First-principles data

When a neutral S vacancy (4-fold site) in V4PdS8 (space group I-4m2) (26-atom cell, from the pure elements) is calculated with DFT-PBEsol, the defect formation energy is 1.69 eV. We ran PET-OMAD-S (machine-learned potential) on the (10-10) face of CaLa2Te3 (space group P-3m1) (3.9 Å thick) and found that its surface energy is 0.76 J/m2. We ran HSE12s on double perovskite lanthanum zinc titanate and found that its theoretical smallest direct gap is 5.128 eV. In the lab, it shows a band gap of 3.9 eV (powder, diffuse reflectance). We ran r2SCAN+rVV10 on Sb_Se (next to 3 Zr) in ZrSn3S6Se2 (space group P3m1) (1 in every 6 substituted) and found that its substitution energy is 2.84 eV.